Within SevenNet-0 (machine-learned potential), CdK2Si (Cmcm, #63) is found to have a formation energy of 0.0 eV atom⁻¹.
Within SCAN, Ge2Se5 (C2/m, #12) is found to have a formation energy of 0.0 eV atom⁻¹.
Within r²SCAN+D3(BJ), CClAs (I4mm) is found to have a formation energy of 0.9 eV atom⁻¹.
AuSb4Sn5 (I4/mmm, #139) was studied in DFT (r2SCAN), where its formation energy equals 0.0 eV atom⁻¹.
Within RPA@r²SCAN, CHfMoN (P3m1, #156) is found to have a formation energy of -0.4 eV atom⁻¹.
Within revTPSS, AuRhTa (I4mm, #107) (remark: doubtful: it includes the strain energy of another functional's geometry) is found to have a formation energy of -0.3 eV atom⁻¹.
Cs3FeSe4 (I4/mmm, #139) was studied in LAK (remark: not the ground state; doubtful: it includes the strain energy of another functional's geometry), where its formation energy equals -0.8 eV atom⁻¹.
Within PET-OMat-S (machine-learned potential), Fe2PtRh5 (I4/mmm, #139) is found to have a formation energy of -0.1 eV atom⁻¹.
Cd3S2Te3Zn2 (Imm2, #44) was studied in BEEF-vdW, where its formation energy equals -0.5 eV atom⁻¹.
O4Sn3Zn (P4mm, #99) was studied in rev-vdW-DF2, where its formation energy equals -1.4 eV atom⁻¹.
SiZr2 (P63/mmc, #194) was studied in OFR2, where its formation energy equals -0.6 eV atom⁻¹. In the lab, SiZr2 (I4/mcm) shows a formation enthalpy of -49.8 kcal/mol (298 K).
Co8Nb2TaW (P3m1, #156) was studied in MACE-MPA-0 (machine-learned potential), where its formation energy equals -0.1 eV atom⁻¹.
Within SCAN+rVV10, HfS2Se2V (C2/m, #12) (remark: doubtful: it includes the strain energy of another functional's geometry) is found to have a formation energy of -1.3 eV atom⁻¹.
Mn2Ni5Sb (I4/mmm, #139) was studied in DFT (r2SCAN), where its formation energy equals -0.2 eV atom⁻¹.
Within GAM, S3Se5VZr3 (P3m1, #156) (remark: doubtful: it includes the strain energy of another functional's geometry) is found to have a formation energy of -0.6 eV atom⁻¹.
Co2CrS4 (I-42m, #121) was studied in r²SCAN+rVV10 (remark: doubtful), where its formation energy equals -0.5 eV atom⁻¹.
Within r²SCAN+rVV10, AgBiTe2 (P4/mmm, #123) is found to have a formation energy of -0.1 eV atom⁻¹.
Mo3ReS6Te2 (Cm) was studied in r²SCAN+D3(BJ), where its formation energy equals -0.7 eV atom⁻¹.
Within MACE-MPA-0 (machine-learned potential), RuTe5 (Cmmm) (remark: doubtful: it relaxed to a cell whose proportions differ from the given one's by over 8%) is found to have a formation energy of 0.0 eV atom⁻¹.
HfS8Si3 (C2/m, #12) was studied in DFT (r2SCAN), where its formation energy equals -0.7 eV atom⁻¹.
Mn4Fe2PbAs (P-4m2) was studied in DFT (PBEsol) (remark: doubtful), where its formation energy equals 0.2 eV atom⁻¹.
Within DFT (r2SCAN), Ge8S3Se4Te (P4/mmm, #123) is found to have a formation energy of -0.1 eV atom⁻¹.
Within DFT (PBEsol), Al3Ba2Cd4Cu (P-4m2, #115) is found to have a formation energy of -0.2 eV atom⁻¹.
Within rev-vdW-DF2, CrO6Pd2 (C2/m, #12) (FM state) is found to have a formation energy of -0.9 eV atom⁻¹.
Within DFT (PBEsol), PdCuSn6 (P-1) is found to have a formation energy of -0.1 eV atom⁻¹.
Within MACE-MPA-0 (machine-learned potential), CdMg3O6Sn2 (P4mm, #99) (remark: doubtful: it includes the strain energy of another functional's geometry) is found to have a formation energy of -1.7 eV atom⁻¹.
Within DFT (PBEsol), MoPt2-type Ni2V is found to have a formation energy of -0.3 eV atom⁻¹.
AlCV2 (R-3m, #166) was studied in PET-OMat-S (machine-learned potential), where its formation energy equals -0.5 eV atom⁻¹. In the lab, AlCV2 (P63/mmc) shows a formation enthalpy of -188.3 kJ/mol (298 K, from measured equilibrium temperature).
Within DFT (LDA), C10F8 (P21/c) (remark: doubtful: it includes the strain energy of another functional's geometry) is found to have a formation energy of -0.8 eV atom⁻¹.
Within DFT (PBEsol), Cd7S2Se2Te3 (C2/m, #12) is found to have a formation energy of -0.4 eV atom⁻¹.
C8H10S4 (P21, #4) was studied in r²SCAN-L (remark: doubtful: it includes the strain energy of another functional's geometry), where its formation energy equals -0.1 eV atom⁻¹.
CuO4Sn3 (I4mm, #107) was studied in rVV10 (remark: not the ground state), where its formation energy equals -1.2 eV atom⁻¹.